Calculated properties

Crystal	Symmetry	System	Functional	Result	lab value
ordered Ba0.5Sr0.5PdSiGe2	Amm2	-	WC	density of states N(E) averaged over approximately EF ± 0.4 eV 0.347 states/eV per atom; ΔE_mix vs. I4mm BaPdSiGe2 and I4mm SrPdSiGe2 1.992 meV atom⁻¹	-
TaV2C3	P4/nmm	-	HSE06	density of states N(E) averaged over approximately EF ± 0.4 eV 0.388 states/eV per atom	-
TiVB4	P6/mmm	1/1 SL	PBEsol	density of states N(E) averaged over approximately EF ± 0.4 eV 0.311 states/eV per atom; unscreened plasma energy averaged over polarisation directions 5.601 eV; basal-plane Drude plasma energy ħω_p 5.731 eV; Drude plasma energy ħω_p along the c axis 5.332 eV; ⟨ρλ⟩ (orientational average) 8.897 10⁻¹⁶ Ω m²; ρλ figure of merit for basal-plane transport 8.346 10⁻¹⁶ Ω m²	-
L12 CrPd3	-	-0.5% strain applied along the [001] axis	MS0	density of states N(E) averaged over approximately EF ± 0.4 eV 1.036 states/eV per atom; max. atomic spin moment ms 3.349 Bohr magnetons; strain-induced change in total energy 0.104 meV atom⁻¹; σ (uniaxial, tension positive) -0.574 GPa	-
ScTiZr6Cu4	I4mm	-	AM05	density of states N(E) averaged over approximately EF ± 0.4 eV 0.770 states/eV per atom	-
Hf5Mo	Cmmm	-	LDA	density of states N(E) averaged over approximately EF ± 0.4 eV 1.113 states/eV per atom	-
Ta3AlB8	P6/mmm	-	r²SCAN	density of states N(E) averaged over approximately EF ± 0.4 eV 0.224 states/eV per atom; Hill-averaged shear modulus GH 164.3 GPa; VRH-averaged elastic modulus E 408.5 GPa; stiffness matrix element C11 593.7 GPa; stiffness matrix element C12 66.69 GPa; stiffness matrix element C13 173.8 GPa	-
V6Mo3MnCr2	Cmmm	+2.4% uniaxial strain along [010], other dimensions held	HSE06	density of states N(E) averaged over approximately EF ± 0.4 eV 0.604 states/eV per atom	-
Mg2AgPtSb2	P-4m2	-	r²SCAN	density of states N(E) averaged over approximately EF ± 0.4 eV 0.243 states/eV per atom; Hill-averaged shear modulus GH 37.02 GPa; VRH-averaged elastic modulus E 96.21 GPa; highest Γ-point phonon frequency of the simulation cell 255.7 1/cm; ΔE_mix vs. F-43m MgPtSb and F-43m MgAgSb -8.544 meV atom⁻¹; ν_VRH 0.299	-
Ca2CuAuGa	Cm	-	r2SCAN-L	density of states N(E) averaged over approximately EF ± 0.4 eV 0.486 states/eV per atom	-
ZrTaB4	P6/mmm	2 + 2 superlattice	WC	density of states N(E) averaged over approximately EF ± 0.4 eV 0.198 states/eV per atom	-
LaCuGa	Imm2	-	PBEsol	density of states N(E) averaged over approximately EF ± 0.4 eV 0.621 states/eV per atom; Hill-averaged shear modulus GH 27.52 GPa; VRH-averaged elastic modulus E 72.77 GPa; highest Γ-point phonon frequency of the simulation cell 189.4 1/cm; unscreened plasma energy averaged over polarisation directions 2.774 eV; ⟨ρλ⟩ (orientational average) 22.85 10⁻¹⁶ Ω m²	-
Zr2ScAl9	P-3m1	-	HSEsol	density of states N(E) averaged over approximately EF ± 0.4 eV 0.296 states/eV per atom	-
ordered SnSSe0.5Te0.5	Pm	-	rVV10	density of states N(E) averaged over approximately EF ± 0.4 eV 0.272 states/eV per atom; highest Γ-point phonon frequency of the simulation cell 267.2 1/cm	-
Mg2CaBN3	P63/mmc	ε_biax = -1.5% in the (0001) plane, all other strains zero	optB88-vdW	density of states N(E) averaged over approximately EF ± 0.4 eV 0.202 states/eV per atom; strain-induced change in total energy 3.984 meV atom⁻¹; half-trace of the in-plane stress tensor (compression negative) -2.999 GPa	-
Fe3Si	I4/mmm	-	MVS	density of states N(E) averaged over approximately EF ± 0.4 eV 0.685 states/eV per atom; spin polarization around the Fermi energy -46.77 %; max. atomic spin moment ms 2.662 Bohr magnetons	Fe3Si (Fm-3m): ordered moment 2.4 μB (for Fe)
Zr2HfNbSe8	C2/m	ε_biax = +2% in the (100) plane, all other strains zero	optPBE-vdW	density of states N(E) averaged over approximately EF ± 0.4 eV 0.388 states/eV per atom; strain-induced change in total energy 5.394 meV atom⁻¹; half-trace of the in-plane stress tensor (compression negative) 1.688 GPa	-
IrInO4	I41md	on the lattice of IrAlO4	PBEsol	density of states N(E) averaged over approximately EF ± 0.4 eV 0.440 states/eV per atom	-
WNbZrSnS8	P-1	-	GFN1-xTB (tight binding)	density of states N(E) averaged over approximately EF ± 0.4 eV 0.595 states/eV per atom; Hill-averaged shear modulus GH 20.03 GPa; VRH-averaged elastic modulus E 49.46 GPa; ν_VRH 0.235; longitudinal sound speed in the polycrystalline material 3.314 km/s; speed of sound (shear waves, polycrystal) 1.951 km/s	-
TiV2C2N	C2	-	HSE06	density of states N(E) averaged over approximately EF ± 0.4 eV 0.389 states/eV per atom; ΔE_mix vs. Immm Ti3C2N and Immm V3C2N 19.89 meV atom⁻¹	-
Ir4CuPd5	P2/m	-	AM05	density of states N(E) averaged over approximately EF ± 0.4 eV 1.134 states/eV per atom	-
Ti4AlSb	P-1	-	AM05	density of states N(E) averaged over approximately EF ± 0.4 eV 0.927 states/eV per atom	-
TaAsO	P21/c	-	LDA	density of states N(E) averaged over approximately EF ± 0.4 eV 0.431 states/eV per atom	-
HfTaNb4N6	P-6m2	-	LDA	density of states N(E) averaged over approximately EF ± 0.4 eV 0.246 states/eV per atom	-
1T-ZrTe2	P-3m1	-	HSE06+D3(BJ)	density of states N(E) averaged over approximately EF ± 0.4 eV 0.172 states/eV per atom	-
LaAl3C3	P63/mmc	-	r²SCAN	density of states N(E) averaged over approximately EF ± 0.4 eV 0.156 states/eV per atom	-
ZrMoSi4C6	Pmm2	-	LDA	density of states N(E) averaged over approximately EF ± 0.4 eV 0.202 states/eV per atom	-
CdO	P3221	in the HgO lattice	r2SCAN+D3(BJ)	density of states N(E) averaged over approximately EF ± 0.4 eV 0.128 states/eV per atom; highest Γ-point phonon frequency of the simulation cell 415.1 1/cm	-
SrSb2	P21/m	-	PBEsol	density of states N(E) averaged over approximately EF ± 0.4 eV 0.315 states/eV per atom	-
ordered CoPt4Zn0.5Cd0.5	I4/mmm	-	rev-vdW-DF2	density of states N(E) averaged over approximately EF ± 0.4 eV 0.873 states/eV per atom; spin polarization around the Fermi energy -27.36 %; max. atomic spin moment ms 1.953 Bohr magnetons	-
TaPdSi	Pnma	-	LDA	density of states N(E) averaged over approximately EF ± 0.4 eV 0.524 states/eV per atom	-
AuNiSn4	P4/mmm	-	AM05	density of states N(E) averaged over approximately EF ± 0.4 eV 0.447 states/eV per atom	-